DFT (PBEsol) predicts that Gd substituting for Ga in α-Ga2O3 (space group R-3c) (1 in 16) has a net spin moment of the cell of 7 μB and a largest spin moment on one atom of 6.768 μB.
revPBE predicts that the (10-10) facet of TiMoN2 (space group P-3m1, No. 164) (film thickness 9.8 Å) has a work function of 3.99 eV.
DFT (PBEsol) gives a neutral S vacancy defect (site 2 of 3) in a sheet of PdNb2S6 (cell size N_atoms = 27) a work function of 5.66 eV.
DFT (PBE) predicts that the (001) surface of MnTe2 (space group Fd-3m) (10.9 Å film) has a surface energy of 0.31 J/m2.
DFT (LDA) predicts that the (101) facet of SrCu2S2 (space group I4/mmm, No. 139) (film thickness 10.7 Å) has a calculated smallest direct gap of 0.627 eV.
PBE+D3(BJ) gives a neutral S-on-Mo antisite (next to 3 S and 3 Se) in Mo2SSe3 (space group P3m1) (24-atom cell) (remark: doubtful: the moment doesn't fit the electron count, so bands are partly filled on this k-mesh) a calculated gap between filled and empty levels of 0.000 eV and a calculated widest gap near the Fermi level of 0.385 eV.
DFT (r2SCAN) gives the (11-20) facet of ordered InP0.5Sb0.5 (space group R-3m, No. 166) (film thickness 6.0 Å) a work function of 4.22 eV.
DFT (PBEsol) gives half-Heusler TiPtGe (space group F-43m, No. 216) a formation energy of -0.90 eV/atom.
DFT (PBEsol) gives the (110) facet of tantalum (space group Im-3m, No. 229) (film thickness 4.6 Å) a density of states within about 0.2 eV of the Fermi level of 1.482 states/eV per atom.
DFT (PBEsol) gives a neutral B vacancy defect (site 3 of 3) in hP12-tungsten diboride (space group P6_3/mmc, No. 194) (48-site supercell, μ_B at the B-rich limit) a formation energy of -0.01 eV.
DFT (PBEsol) predicts that Li6Cl4IBr (space group Cmmm, No. 65) has a density of 2.867 g/cm³, a mean distance to the nearest neighbour of 2.513 Å, a lattice constant a of 5.356 Å, a lattice constant b of 15.78 Å, a lattice constant c of 5.350 Å and a mean distance from Br to its 6 nearest neighbours of 2.691 Å.
DFT (LDA) gives a sheet of MoSeTe (space group Pmma) (2 layers) an electron affinity of 4.23 eV.
DFT (r2SCAN) gives Na3Y3Se2S4 (space group P-1) a mean distance from Se to its 6 nearest neighbours of 2.908 Å.
hybrid DFT (HSE06) predicts that a Pb substitutional on In (site 1 of 2) in ordered In0.5Ga0.5Se0.75Te0.25 (space group P3m1, No. 156) (1-in-8 replacement) (remark: doubtful: the step to a band edge, which was taken from another method's bands, may not hold here) has a calculated gap between filled and empty levels of 0.000 eV.
DFT (PBE) gives the (110) surface of TiWRu2 (space group P4/mmm) (12.5 Å film) a work function of 4.52 eV.
MACE-MPA-0 (machine-learned potential) predicts that the (110) facet of BC8 germanium (slab thickness 7.3 Å, H-passivated) has a surface energy relative to the bulk and H2 molecules of 0.232 J/m².
DFT (PBEsol) predicts that the (010) facet of PdNiGeSi (space group Pmc2_1, No. 26) (film thickness 18.2 Å) has a density of states within about 0.2 eV of the Fermi level of 0.383 states/eV per atom.
When ZrO2 (phase not stated) is measured, the band gap is 5.8 eV (indirect). DFT (PBEsol) gives polar orthorhombic zirconia a calculated band gap of 3.87 eV.
DFT (r2SCAN) predicts that the (110) facet of B2 LuAu (film thickness 9.8 Å) has a surface energy of 1.16 J/m2.
vdW-DF-cx gives CdI2-type cobalt dioxide a density of states within about 0.2 eV of the Fermi level of 0.966 states/eV per atom, a mean Fermi velocity of 1.600 10⁵ m/s, a spin polarisation near the Fermi level of -29.96 % and a largest spin moment on one atom of 0.397 μB.
DFT (LDA) predicts that TeSe5 (space group P1) has a density of 5.998 g/cm³, a mean distance to the nearest neighbour of 2.490 Å, a lattice constant a of 3.997 Å, a lattice constant b of 6.573 Å, a lattice constant c of 6.601 Å and a mean distance from Te to its 2 nearest neighbours of 2.627 Å.
PET-OMAD-S (machine-learned potential) gives the neutral Ga self-interstitial in GaAl11 (space group Amm2, No. 38) (36-site supercell, μ_Ga at the Ga-rich limit) a formation energy of 2.28 eV.
HSE06@PBE gives Ga2AlSb3 (space group P3m1, No. 156) a calculated smallest direct gap of 0.854 eV.
hybrid DFT (HSE06) gives a free-standing 2D crystal of HfPt3Se4Te4 (space group P3m1, No. 156) (2 layers thick) (remark: doubtful) an electron affinity of 5.33 eV.
DFT (PBE) predicts that the (100) surface of η2-AlCu (space group C2/m) (8.9 Å film) has a work function of 4.05 eV.
DFT (PBE) gives ordered Sn0.125Si0.375Ge0.5 (space group Amm2, No. 38) a lattice constant a of 4.068 Å, a lattice constant b of 8.152 Å and a lattice constant c of 11.53 Å.
DFT (PBE) gives α-nickel(II) sulfide a density of states within about 0.4 eV of the Fermi level of 0.706 states/eV per atom.
DFT (PBEsol) gives a neutral H interstitial in ordered Mg0.5Zn0.5SnO3 (space group R3, No. 146) (40-atom cell, μi = μi(pure element)) a formation energy of 1.06 eV.
PET-OMat-S (machine-learned potential) gives ordered Ta0.5Nb0.5P (space group Pc, No. 7) a volume of 16.0 Å³/atom.
DFT (LDA) predicts that a neutral Pt vacancy defect in PtCu4 (space group R-3m, No. 166) (35-site supercell, μ_Cu at the Cu-rich limit) has a formation energy of 1.23 eV.
Experimentally, AlAs (F-43m) has a volume of 22.67 Å³/atom (diffraction). DFT (PBE) gives aluminum arsenide a volume of 23.6 Å³/atom.
DFT (PBE) predicts that a free-standing 2D crystal of Bi3SbTe6 (remark: doubtful: it includes the strain energy of another functional's geometry) has a formation energy of -0.19 eV/atom.